Rh2Ga9 (Pc): calculated and measured properties

Band gap. Calculations give 0.00 eV with DFT (r2SCAN). Experiment gives 0 eV (a metal, no gap).

Volume. Calculations give 16.29 Å³/atom with DFT (r2SCAN). In the lab it is 16.40 Å³/atom (diffraction).

Debye temperature. Calculations give 342 K with DFT (r2SCAN). Experiment gives 324 K (Rh2Ga9 type).

Superconducting temperature. Calculations give 1.2 K with PBEsol, by McMillan's formula, 1 K with DFT (PBEsol) and 1.3 K with PBEsol, by Allen and Dynes formula. In the lab it is 1.95 K (Rh2Ga9 type) and 1.9 K.